Simulation summary

## ordered W₀.₅Mo₀.₅Se₂ (space group P3̄m1, #164)
LDA results
calculated band gap: 0.82 eV
expt.: W0.5Mo0.5Se2 (monolayer, P63/mmc): optical gap 1.65 eV (monolayer, 12 K, photoluminescence)

## InAlPSb (space group Pmm2), +0.75% uniaxial strain along [100]
HSE06@PBE results
calculated band gap: 0.91 eV

## ordered W₀.₇₅Mo₀.₂₅Se₂ (space group P6₃/mmc, #194)
HSE06@PBE results
calculated band gap: 1.26 eV

## AlBAs2 (space group R3m), on the lattice of AlBP2
GGA-PBE results
remark: doubtful: the gap is so narrow that the bands may be crossed or inverted
calculated band gap: 0.12 eV

## V₂MnCuTe₇ (space group C2, #5)
GGA-PBEsol results
calculated band gap: 0.00 eV

## Ba2RuNbO6 (space group P4/mmm), at 1.5 GPa
revPBE results
calculated band gap: 0.00 eV

## AgO (space group P2₁/c, #14), (001)-plane biaxial strain: +1.6%, cell clamped out of plane
WC results
calculated band gap: 0.00 eV
expt.: unstrained AgO (P21/c): band gap 1.1 eV (upper end of a quoted experimental range)

## LiNaB₂O₄ (space group I4̄, #82)
HSE06@PBE results
calculated band gap: 8.54 eV

## SnInCu₂Au₂ (space group I4mm, #107), sheared by +3.38% between the [110] and [001] axes
GGA-PBE results
calculated band gap: 0.00 eV

## LiSi (space group Fd3̄m, #227)
AM05 results
calculated band gap: 0.00 eV

## ferroelectric CsH₂PO₄, biaxial ε∥ = -0.8%, (001) plane
HSE results
calculated band gap: 7.20 eV

## ordered Ge₀.₂₅Si₀.₇₅ (space group P3m1, #156), biaxial ε∥ = -1%, (101̄0) plane
GW (G0W0@PBE) results
calculated band gap: 0.71 eV

## ScBiO₃ (space group R3m, #160)
GGA-PBE results
calculated band gap: 2.86 eV

## TiSnSrBaO₆ (space group F4̄3m, #216), at 5 GPa
GGA-PBEsol results
calculated band gap: 3.20 eV

## MgHgH3F (space group Amm2)
LDA results
remark: doubtful: the gap is so narrow that the bands may be crossed or inverted
calculated band gap: 0.03 eV

## Y₂La₄O₉ (space group C2/m, #12), at 15 GPa
HSE06@PBE results
calculated band gap: 5.42 eV